Calculated properties

SnAu₃Sc₄ (R3̄m, no. 166), Ge replacing Sn, site fraction 1/4 by optB88-vdW (remark: doubtful: it includes the strain energy of another functional's geometry) => ΔE_sub -0.5 eV
kesterite Cu2ZnSnSe4 (I-4), B substituting for Sn, 1 in 4 by r2SCAN => ΔE_sub 1.4 eV
CdZnSe2 (R3m) by HSE06 => calculated Eg (direct) 1.690 eV; vs observed: CdZnSe2 (alloy, F-43m): band gap 2.1 eV (experimental value quoted from Adachi's 2009 compilation)
InCu₄Ca (F4̄3m, no. 216), Ti replacing Ca, site fraction 1/4 by r2SCAN => ΔE_sub 0.4 eV
Al₅Cu₄Rh (P4/m, no. 83), (110)-oriented surface, thickness t = 18.6 Å by vdW-DF-C09 (remark: doubtful: it includes the strain energy of another functional's geometry) => γ_surf 2.0 J m-2
LaRu2Si2N (I4/mmm), (100) surface, 4.1 Å film by r2SCAN => average nearest-neighbor distance 2.065 Å, distance between the top and bottom atomic planes of the slab 2.171 Å, minimum nearest-neighbour distance 1.768 Å
Sr2Pd3AgBi4 (P-4m2), neutral Pd-on-Bi antisite (site 3 of 3), 30-atom cell by r2SCAN+D3(BJ)-ATM+SOC => density of electronic states g(E) within roughly 0.4 eV on either side of the Fermi level 0.478 states/eV per atom
AuSrP (Pmmm, no. 47) by r2SCAN => density of electronic states g(E) within roughly 0.4 eV on either side of the Fermi level 0.218 states/eV per atom
UTl3 (Pm-3m), La substituting for U, 1 in 8 by PBEsol => cell length a 4.673 Å, average bond length at the dopant site (12 nearest neighbors) 3.344 Å, relative variation of the volume per atom 1.130 %
Pt₇Rh₃ (C2/m, no. 12), (100)-oriented surface, thickness t = 20.6 Å by SOGGA (remark: doubtful: it includes the strain energy of another functional's geometry) => γ_surf 2.6 J m-2
orthorhombic CuGeO₃ by rVV10+SOC (remark: not the ground state) => magnetic moment 0.2 μ_B/atom
Al2BP3, (100) film, about 7 Å thick (on the ordered crystal's own axes), with N for the outermost P by LDA => calculated Eg (direct) 0.809 eV
NiGaSi2O6 (R3) by HSE12 => largest atomic spin magnetic moment 1.688 Bohr magnetons
tetragonal TiPbO₃ (P4mm, no. 99), C replacing O (1-fold site), site fraction 1/18 by HSE06 => ΔE_sub 8.0 eV
Hf2Ta3VC6 (C2/m) by HSE12s => calculated band-gap energy 0.0 eV
SnSc₂MgSi (Pmc2₁, no. 26) by r2SCAN => mean bond length at the Si site for 9-fold coordination 2.842 Å
Ga₂Ba₃Si₄ (C2/m, no. 12), Sn replacing Ga, site fraction 1/6 by r2SCAN => ΔE_sub 0.5 eV
Zn₄Cu₂AuNi (R3̄m, no. 166), neutral Zn vacancy (next to 3 Au, 4 Cu, 1 Ni and 6 Zn), supercell size: 32 atoms by SG4 => density of electronic states g(E) within roughly 0.4 eV on either side of the Fermi level 0.327 states/eV per atom
InPd₄PtGe (P4/mmm, no. 123), Co replacing Pt, site fraction 1/4 by PBEsol => ΔE_sub 1.3 eV
PtCu₃RuTa (R3m, no. 160) by MACE-MPA-0 (machine-learned potential) => G_VRH 51.01 GPa, Young's modulus E in the Hill approximation 140.9 GPa, highest zone-center phonon frequency of the computed cell 326.8 cm^-1, polycrystalline Poisson's ratio ν (Hill average) 0.381, longitudinal wave velocity of the polycrystalline aggregate 4.428 km s⁻¹, isotropic aggregate VS 1.941 km s⁻¹
Cd2Sn2PSb3 (C2) by LDA => enthalpy of formation 0.0 eV atom⁻¹
V₄MgO₁₀ (Amm2, no. 38), Cr replacing vanadium (8-fold site), doped with 25% chromium by r2SCAN => spin polarization near the Fermi level 80.98 %, total spin moment per cell 3 Bohr magnetons, largest atomic spin magnetic moment 0.975 Bohr magnetons
Ga₅As₄Sb (I4̄, no. 82) by PET-OMat-S+D3(BJ) (machine-learned potential) => atomic volume 24 Å³/atom
NiPd₂Se₄ (Imma, no. 74), neutral Ni antisite on the Se site (next to 2 Ni and 2 Pd), pure-element reservoirs, 28-atom supercell by r2SCAN => defect formation enthalpy ΔHf 2.3 eV
GeSc₂Te₄ (I4̄m2, no. 119), (100)-oriented surface, thickness t = 11.6 Å by HSEsol => electron affinity (EA) 4.0 eV
Al₂Ga₂PAs₃ (Amm2, no. 38), neutral As vacancy (site 1 of 2), supercell size: 32 atoms by r2SCAN0 => calculated HOMO-LUMO energy gap ΔEHL 0.000 eV
half-Heusler TiPtGe (F-43m), Pd substituting for Ge, 1 in 8 by vdW-DF3-opt1 => ΔE_sub 2.4 eV
Ga₄Mg₂Ca₃ (C2/m, no. 12), neutral H interstitial defect, pure-element reservoirs, 27-atom supercell by vdW-DF-cx (remark: doubtful: it includes the strain energy of another functional's geometry) => defect formation enthalpy ΔHf -0.4 eV
Zr2NbPd (P4/mmm), neutral Nb-on-Pd antisite, 32-atom cell, from the pure elements by HSE06 (remark: doubtful: it includes the strain energy of another functional's geometry) => defect formation enthalpy ΔHf 2.4 eV
AlSc₄N₅ (I4/m, no. 87) by WC => calculated largest gap near EF 0.202 eV, calculated HOMO-LUMO energy gap ΔEHL 0.202 eV
SnZrBa₂O₆ (I4/mmm, no. 139), H replacing O, site fraction 1/18 by PBEsol (remark: doubtful) => total spin moment per cell 0.111 Bohr magnetons, largest atomic spin magnetic moment 0.019 Bohr magnetons
SnCu₂S₃, slab cut parallel to the (010) plane, approximately 11 Å thick, indexed in the ordered unit cell, with Te on the outermost S sites by MS0 => electron work function 4.0 eV